Benchmark for CsCdAsSe3 (P21/c)

Volume: calculated: r²SCAN+rVV10 32.37 Å³/atom | lab: 32.15 Å³/atom (296 K, diffraction)